With r²SCAN, we obtain for the (1 0 0) surface of HfNi2B2 (No. 139) (10.2 Å thick film) a density of states within about 0.2 eV of the Fermi level of 0.722 states/eV per atom.
With TASK, we obtain for the (1 0 0) surface of NaAsS2 (No. 15) (13.2 Å thick film) a calculated band gap of 2.16 eV. As measured, bulk NaAsS2 (P21/c) has a band gap of 2.23 eV.
With HISS, we obtain for Zr2ZnSi (Amm2) a density of states within about 0.4 eV of the Fermi level of 0.446 states/eV per atom.
With mBEEF, we obtain for the Va_Pd (q = 0) defect (site 2 of 2) in BaPd3Ge (No. 74) (calculated in a cell of 30 atoms) a density of states within about 0.4 eV of the Fermi level of 0.395 states/eV per atom.